At the MACE-MPA-0 (machine-learned potential) level, rock salt scandium monoarsenide (+2.4% (001) biaxial strain) (remark: without LO-TO splitting) shows a highest zone-center phonon frequency of 231 cm-1.
At the DFT (PBEsol) level, delafossite copper(I) gallium oxide (R-3m, #166) shows a bulk modulus of 167 GPa. When it is measured, the bulk modulus is 202 GPa (delafossite, powder).
According to DFT (PBEsol), AlB2N3 (I-4m2) (-0.8% biaxial strain in the (001) plane) has a shear modulus (Hill average) of 223.1 GPa, a Young's modulus (Hill average) of 541.5 GPa, an elastic constant C11 of 704.0 GPa, an elastic constant C12 of 42.71 GPa and an elastic constant C13 of 177.8 GPa.
At the DFT (r2SCAN) level, tetragonal palladium monoxide shows a volume of 12.5 Å³/atom. In the lab, it shows a volume of 12.23 Å³/atom (diffraction).